Simulation summary

Compound, Space group, System, Functional, Remark, Work function φ [eV], measured
iron diarsenide(010) surface, #58, 15.0 Å thick film, DFT-PBE, -, 4.94, -
chromium(III) telluride(11-20) surface, #148, 13.5 Å thick film, DFT-PBEsol, -, 4.96, -
molybdenum, -, "(110)-oriented film, ~9 Å thick, outermost Mo replaced by Ta", DFT-PBE, -, 4.77, -
CuScAsCl, #160, "nanosheet, 2-layer-thick film", hybrid DFT (HSE06), doubtful: this k-mesh is coarse for a metal, 3.67, -
3R-niobium diselenide, #160, "nanosheet, 2-layer-thick film", PBE+D3(BJ), -, 5.53, NbSe2 (P63/mmc): work function = 5.9 eV
VWMoSi6, Fmm2, "(100) surface, 6.8 Å film", DFT-PBE, -, 4.21, -
B2 ZrRu(110) surface, -, 9.1 Å thick film, DFT-PBE, -, 4.34, -
TiMoN(110) surface, #74, 4.5 Å thick film, DFT (LDA), -, 3.44, -
SrSi2, -, "(001) film, about 8 Å thick, with Ga for the outermost Si", r2SCAN+D3(BJ), -, 3.12, -
TiSiGe(001) surface, #13, 9.0 Å thick film, DFT-PBE, -, 4.60, -
CoFe(110) surface, #221, 6.0 Å thick film, DFT-PBEsol, -, 4.96, -
TiPtSi(001) surface, #62, 18.3 Å thick film, DFT-PBEsol, -, 4.31, -
Ta2WN3, -, "(10-10)-oriented film, thickness ≈ 9 Å, indices referred to the ordered cell, P substituted for the outermost N", DFT-PBE, -, 4.81, -
Co4Pd3, -, "(100) film, about 10 Å thick ({211} on the underlying cubic axes)", DFT-PBEsol, -, 4.74, -
CoNiGeSi, Pmm2, "(110) surface, 9.0 Å film", DFT-PBEsol, -, 4.85, -
MoP, P-6m2, "(11-20) surface, 6.4 Å film", RPBE, -, 4.40, -
WP, P-6m2, "(11-20) surface, 11.2 Å film", DFT-PBE, -, 4.49, -
PdNiSi, P-62m, "(10-10) surface, 5.3 Å film", DFT-PBE, -, 4.66, -
rock-salt indium(III) nitride(001) surface, #225, 7.0 Å thick film, WC, -, 4.35, -
copper, -, "(0001)-oriented film, ~8 Å thick, outermost Cu replaced by Rh", DFT-PBE, -, 5.47, -
VMoAs2(10-10) surface, #164, 11.4 Å thick film, DFT-PBE, -, 4.65, -
InGaBi2, -, "(001)-oriented film, thickness ≈ 15 Å", DFT (LDA), -, 4.66, -
LaFeSi(100) surface, #129, 10.1 Å thick film, DFT-PBE, doubtful, 2.76, LaFeSi (P4/nmm): work function = 3.2 eV (powder)
TiTaSi4, C2/m, "(100) surface, 20.4 Å film", DFT (r2SCAN), -, 4.38, -